Q: What does SevenNet-l3i5 (machine-learned potential) give for gallium monoarsenide (GaAs) [P6_3/mmc, hexagonal]?
A: The volume is 19.9 Å³/atom.
Experiment gives GaAs (F-43m) a volume of 22.59 Å³/atom (diffraction).

Task: estimate the PBEsol result for CuAu-type BiLi.
Answer: density of states within about 0.2 eV of the Fermi level 0.322 states/eV per atom, mean Fermi velocity 13.14 10⁵ m/s, Drude plasma energy (mean over directions) 8.602 eV, Drude plasma energy (in the basal plane) 9.647 eV, Drude plasma energy (along c) 5.987 eV and resistivity times mean free path, ρλ (mean over directions) 9.744 10⁻¹⁶ Ω m²